Experiment gives BiSbO4 (C2/c) b = 4.878 Å (single crystal, single-crystal XRD, on the paper's own axes).
Task: estimate the r²SCAN result for kyawthuite (BiSbO4).
Answer: lattice parameter a 12.05 Å, cell length b 4.920 Å and unit cell dimension c 5.503 Å

Task: estimate the GGA-PBEsol result for Li7VAs4 in C2/c.
Answer: lattice parameter a 13.27 Å, cell length b 6.016 Å, unit cell dimension c 11.91 Å and β angle of the conventional unit cell 116.7 °

In the lab, HfSiO4 (amorphous) shows a band gap of 6.0 eV.
Task: estimate the r²SCAN result for HfSiO4 in No. 31.
Answer: calculated max. energy gap near EF 3.505 eV and calculated highest occupied to lowest unoccupied eigenvalue gap 3.505 eV

Task: estimate the GGA-PBE result for a neutral Pb-on-S antisite defect (Pb(S)) in galena (PbS) (32-atom cell, Pb-rich) (remark: doubtful).
Answer: defect formation energy 1.86 eV

In the lab, CdTe (F-43m) shows a volume of 34.01 Å³/atom (diffraction).
Task: estimate the optB88-vdW result for cubic CdTe.
Answer: volume 36.5 Å³/atom

Task: estimate the PBE+D3(BJ) result for lead tin chloride (PbSnCl6) in No. 5.
Answer: calculated band gap Eg 2.31 eV

Q: What does PBE+D3(BJ) give for ordered InSe0.5S0.5 in No. 160?
A: The lattice parameter a is 3.949 Å, the unit cell dimension c is 24.43 Å, the density ρ is 5.143 g cm⁻³, the average nearest-neighbor distance is 2.592 Å and the average layer-to-layer distance is 8.145 Å.

Q: What does r²SCAN give for ordered ZnTe0.25S0.25Se0.5 in No. 8?
A: The volume is 23.3 Å³/atom.

Task: estimate the LDA+U result for SrPbHfTiO6 in No. 82.
Answer: calculated band gap Eg 2.75 eV

Task: estimate the HSE06@PBE result for CsTlClI(110) surface in No. 99 (3.4 Å film).
Answer: calculated lowest direct band-gap energy E_dir 3.591 eV

Q: What does GGA-PBE give for Sb replacing Cd (Sb(Cd)) in magnesium cadmium zinc oxide (MgCd2Zn3O6) in No. 5 (25% Sb)?
A: The calculated max. energy gap near EF is 0.972 eV and the calculated highest occupied to lowest unoccupied eigenvalue gap is 0.000 eV.

Q: What does GGA-PBE give for Au replacing Zn (Au(Zn)) in beryllium zinc oxide (BeZnO2) in No. 122 (1 in 10)?
A: The total spin moment ms of the cell is 1 μB and the maximum spin magnetic moment on a single atom is 0.345 μB.

When undoped InGaO3 (β-Ga2O3 type, C2/m) is measured, the band gap is 3.3 eV (approximate).
Q: What does GGA-PBEsol give for Al substituting for Ga (4-fold site) in InGaO3 in P1 (1 in 6)?
A: The calculated max. energy gap near EF is 1.095 eV and the calculated highest occupied to lowest unoccupied eigenvalue gap is 1.095 eV.

Q: What does PET-OMAD-S (machine-learned potential) give for Mg replacing Li (Mg(Li)) (next to 8 Li) in Li3Au intermetallic in No. 225 (1 in 24)?
A: The substitution energy is -0.11 eV.

Q: What does MACE-MPA-0 (machine-learned potential) give for the (100) surface of WMoSi4 in C2/m (7.8 Å film)?
A: The γ_surf is 2.31 J/m².

Experiment gives Cu (Fm-3m) a mean surface energy of 1.72 J/m² (solid at melting point).
Task: estimate the MEAM (force field) result for fcc Cu(111) surface (8.4 Å film).
Answer: γ_surf 1.17 J/m²